Task: estimate the DFT (LDA) result for tetragonal RuCoNiAl₃ (No. 99) (biaxially strained by +1% in the (001) plane).
Answer: calculated bandgap 0.00 eV

Task: estimate the DFT-HSE06 result for cubic BaSrAgBi (No. 216) (constrained to the BaCaAgBi lattice).
Answer: calculated bandgap 0.19 eV

Q: What does N12 give for orthorhombic Zr₂SSeTe₂ (No. 44)?
A: The calculated bandgap is 0.15 eV.

Task: estimate the rMS-RPBEl result for rhombohedral Al₅As₂Sb₃ (No. 160) (constrained to the Ga₅As₂Sb₃ lattice).
Answer: calculated bandgap 0.88 eV

Q: What does rVV10 give for monoclinic Hf₂TaMoS₄Se₄ (No. 12) (remark: not the ground state)?
A: The calculated bandgap is 0.00 eV.

Task: estimate the HISS result for orthorhombic VPdGeSi (No. 31) (constrained to the HfPdGeSi lattice).
Answer: calculated bandgap 0.00 eV

Task: estimate the DFT-HSE06 result for monoclinic NaLiRb₂S₂ (No. 5).
Answer: calculated bandgap 2.93 eV

Q: What does DFT (LDA) give for orthorhombic ScIn₂S₄ (No. 74)?
A: The calculated bandgap is 0.00 eV.

Q: What does DFT-HSE06 give for tetragonal CaAu₄Ag₂ (No. 139)?
A: The calculated bandgap is 0.00 eV.

Task: estimate the B1WC result for triclinic GaB₄As₃PSb (No. 1).
Answer: calculated bandgap 1.66 eV

Q: What does DD-PBE0 give for monoclinic SnSiS₂Se₂ (No. 5)?
A: The calculated bandgap is 3.02 eV.

Task: estimate the DFT-r2SCAN result for tetragonal AgBSiO₄ (No. 82).
Answer: calculated bandgap 3.07 eV

Q: What does DFT-PBEsol give for cubic Zn₃CdO₄ (No. 221)?
A: The calculated bandgap is 0.00 eV.
In experiments on Zn3CdO4 (alloy, P63mc), the band gap is 2.46 eV (film, near-band-edge luminescence).

Task: estimate the DFT-r2SCAN result for Cs2TlGaCl6 (Fm-3m).
Answer: calculated bandgap 2.87 eV

Q: What does r2SCANh give for trigonal Ga₃N₂P (No. 157)?
A: The calculated bandgap is 1.10 eV.

Task: estimate the SCAN result for monoclinic Hf₂ThO₃I₆ (No. 8).
Answer: calculated bandgap 1.47 eV